Calculated properties

With PBEsol, we obtain for ScBi2SbS6 (P1) (+2.4% uniaxial strain along [001], other dimensions held) a static dielectric constant of 34.5. Calculations on Sb4S4I3Cl (Cm) with PET-OMat-S+D3(BJ) (machine-learned potential) yield an E_f of -0.53 eV/atom. With EAM (force field), we obtain for the W-Au compound WAu5 (R32, No. 155) a min. optical phonon freq. at Γ (imag. as negative) of 49.39 cm⁻¹. With r2SCAN+rVV10, we obtain for MgPd2Cu (P4/mmm) a near-Fermi-level density of states (DOS, window half-width ≈ 0.2 eV) of 0.208 states/eV per atom and an average band velocity magnitude at EF of 8.241 10⁵ m/s. Calculations on the francium rubidium silver telluride FrRbAg2Te2 (P-3m1, No. 164) with PET-MAD-S 1.6+D3(BJ) (machine-learned potential) yield a bulk modulus of 25 GPa. With LDA, we obtain for the magnesium molybdenum selenide MgMo2Se4 (Fd-3m, No. 227) (remark: not the ground state; doubtful: it includes the strain energy of another functional's geometry) an E_f of -0.29 eV/atom. Calculations on chalcopyrite AgGaTe2 (ε_biax = +1.5% in the (110) plane) with PBEsol yield a calculated band-gap energy of 0.25 eV. When unstrained AgGaTe2 (I-42d) is measured, the band gap is 1.32 eV. With r2SCAN+SOC, we obtain for the Cr-Fe-Pd compound CrFe4Pd (F-43m, No. 216) a magnetic moment of 2.56 μB per atom.